Computed values

PBE gives rhombohedral InGaZnO₄ in R3m (ε_biax = +0.8% in the (0001) plane) a V/N of 12 Å^3/atom. r2SCAN+D3(BJ)-ATM predicts that 2H-TaS₂ in P6₃/mmc has a V/N of 20 Å^3/atom. Experimentally, it has a volume of 19.18 Å³/atom (diffraction).